Calculated properties

compound  symmetry  system  theory  remark  average volume per atom [Å³/atom]  observed
ScAlN$_2$  P3m1, no. 156  at 10 GPa  LDA  -  10.8  -
InSbO$_4$  I$\bar{4}$, no. 82  -  r2SCAN  doubtful: it relaxed to a cell whose proportions differ from the given one's by over 8%  22.2  -
Hg$_3$Se$_2$Te  P3m1, no. 156  -  PBEsol  -  30.8  -
Lu$_4$Pd$_3$PtBi$_4$  P$\bar{4}$3m, no. 215  -  HSE06  -  24.1  -
Ca2Ti2SnSiO10  C2  +1.5% biaxial strain in the (010) plane  PBEsol  -  12.6  -
BeCd$_3$Te$_4$  P$\bar{4}$3m, no. 215  -  MACE-MPA-0+D3(BJ) (machine-learned potential)  -  31.4  -
Ga$_2$AsP  Cmmm, no. 65  -  PBEsol  -  22.5  -
Ti$_6$ZnSi  Pm$\bar{3}$, no. 200  -  BEEF-vdW  -  15.9  -
Ta$_3$TiV$_2$C$_6$  P4mm, no. 99  -  r²SCAN+SOC  -  10.3  -
Pb4HgS3Se2  I4mm  -  HSE06  -  26.8  -
FeGe  Pm$\bar{3}$m, no. 221  -  HSE06  -  11.5  FeGe (P213): volume 12.89 Å³/atom (diffraction)
SnPbGe$_2$Te$_6$  P312, no. 149  +1% biaxial strain in the (0001) plane  r²SCAN+rVV10  -  33.9  -
Al$_5$C$_3$N  P6$_3$mc, no. 186  +1% biaxial strain in the (0001) plane  r2SCAN  -  11.5  unstrained Al5C3N (P63mc): volume 11.22 Å³/atom (diffraction)
GaAl3AsSb3  Amm2  at 2 GPa  N12  -  26.2  -
BaMgIn$_3$  I$\bar{4}$m2, no. 119  -1% biaxial strain in the (001) plane  SevenNet-0 (machine-learned potential)  -  30.4  -
CdHg$_3$ZnSe$_5$  Imm2, no. 44  at 4 GPa  r²SCAN+SOC  -  26.0  -